{"formula": "Li3MoO3F3", "sg": "R3", "case": "at 6 GPa", "xc": "DFT-LDA", "calculated smallest direct gap [eV]": 4.226}
{"formula": "wurtzite AlN", "case": "biaxially strained by -0.75% in the (11-20) plane", "experiment": "unstrained AlN (P63mc): volume = 10.43 Å³/atom (diffraction)", "xc": "revTPSS", "volume [Å³/atom]": 10.4}
{"formula": "monoclinic Ag2BiSbSe4", "sg": "P2/m", "xc": "rev-vdW-DF2", "formation energy [eV/atom]": -0.22}
{"formula": "RhAl3S6", "sg": "R-3", "xc": "DFT (PBEsol)", "volume [Å³/atom]": 17.2}